crystal  symmetry  system  experimental value  functional  result
VCrAsBr2  P-3m1  -  -  r2SCAN+rVV10  formation energy -0.86 eV atom⁻¹
Cs2Zn3S4  C2/c  -  -  HSE06  calculated bandgap energy 3.24 eV
MgH2SO4F2  Pnma  -  -  HSE06+D3  calculated bandgap energy 8.26 eV
Fe2GeO5  I4_1/amd  -  -  PBE+U  max. atomic moment 3.92 μ_B; μ_0M 0.00 T; energy of the lowest non-ferromagnetic order relative to the ferromagnetic state -80 meV per magnetic atom
RuCoBa2O6  I4/mmm  -  -  r2SCAN  density 6.84 g cm⁻³; energy above the lowest-energy combination of other phases 38 meV atom⁻¹; cohesive energy per atom 5.26 eV atom⁻¹
AlGaLi2Se4  I-4  -  -  HSE06  calculated bandgap energy 3.58 eV
Bi2CuGd2  P6_3mc  -  -  r2SCAN  V/N 27.1 Å3/atom
Ir3SBr7  P3m1  -  -  HSE06  calculated minimum direct band gap 2.34 eV
PdF4  Pna21  -  -  r2SCAN  formation energy -1.36 eV atom⁻¹
WCaO4  P2/c  -  -  r2SCAN  calculated minimum direct band gap 4.01 eV
PdHgS2  C2/m  -  -  DD-r2SCANH with spin-orbit coupling  calculated bandgap energy 1.51 eV
CoKO2  P4/nmm  double counting: following, kelvin: 600  -  PBEsol+DMFT at 600 K, paramagnetic  DMFT-calculated electronic gap of the paramagnet 2.6 eV; maximum persistent local moment μ_loc (one Cartesian component, paramagnetic DMFT) 3.6 μ_B; largest instantaneous local magnetic moment along one axis from DMFT 3.68 μ_B
GdCl2  P2/c  -  -  r2SCAN+rVV10  net magnetization 0.00 Bohr magnetons per atom
K2P4O11  P1  -  -  r2SCAN  net magnetization 0.00 Bohr magnetons per atom
MnCdSe2  I-42d  -  -  r2SCAN+rVV10  density 5.12 g cm⁻³; energy above the lowest-energy combination of other phases 13 meV atom⁻¹; cohesive energy per atom 3.36 eV atom⁻¹
AgPt4Tm  F-43m  -  -  r2SCAN  formation energy -0.78 eV atom⁻¹
Sc3MgN  Pm-3m  -  -  PBE  density 3.11 g cm⁻³; energy above the lowest-energy combination of other phases -15 meV atom⁻¹; cohesive energy per atom 4.63 eV atom⁻¹; total DOS at the Fermi energy 1.10 per eV per atom
NaCl  Cmcm  -  NaCl (Fm-3m): volume = 22.42 Å³/atom (295 K, diffraction)  r2SCAN  V/N 23.4 Å3/atom
VK3S4  Cmc2_1  without spin polarization  VK3S4 (Pnma): volume = 27.56 Å³/atom (diffraction)  PBE  V/N 29.2 Å3/atom
NiLaAs  P6_3/mmc  -  -  r2SCAN  net magnetization 0.00 Bohr magnetons per atom
YCo4B4  P42/nmc  -  -  r2SCAN  density 7.06 g cm⁻³; energy above the lowest-energy combination of other phases 17 meV atom⁻¹; total DOS at the Fermi energy 0.29 per eV per atom
Hf2LuCsO6  P-3m1  -  -  r2SCAN+rVV10  density 9.27 g cm⁻³; energy above the lowest-energy combination of other phases 121 meV atom⁻¹; cohesive energy per atom 7.02 eV atom⁻¹
ZnHg2Te2Cl2  I2_12_12_1  -  -  PBE  formation energy -0.56 eV atom⁻¹
hexagonal Laves phase Be2W  -  ion: Be, by: vacancy  -  the learned potential PET-MAD (on structures that it relaxed and DFT didn't)  MLIP energy barrier for beryllium migration via the vacancy mechanism 1.22 eV; E_m(V_Be) for 3D percolation (MLIP) 1.22 eV
BeGeS3  P2_1  -  -  r2SCAN  net magnetization 0.00 Bohr magnetons per atom
CoSnB2O6  R-3  -  -  PBE  V/N 9.9 Å3/atom
L10 GaMn  P4/mmm  -  -  r2SCAN  density 7.33 g cm⁻³; cohesive energy per atom 3.27 eV atom⁻¹; total DOS at the Fermi energy 0.331 per eV per atom
Li2BC  P3m1  -  -  r2SCAN  V/N 10.0 Å3/atom
Ti2BiNaO6  P4mm  -  -  r2SCAN  V/N 11.7 Å3/atom
Mn2LaBaO6  P4/mmm  -  -  r2SCAN  V/N 11.9 Å3/atom
α-Li3BN2  -  -  formation enthalpy = -534.5 kJ/mol, or -0.9233 eV/atom (high-temperature oxide melt drop solution calorimetry)  HSE06  formation energy -0.86 eV atom⁻¹
BePt2GdSi  I4mm  -  -  PBE  V/N 16.3 Å3/atom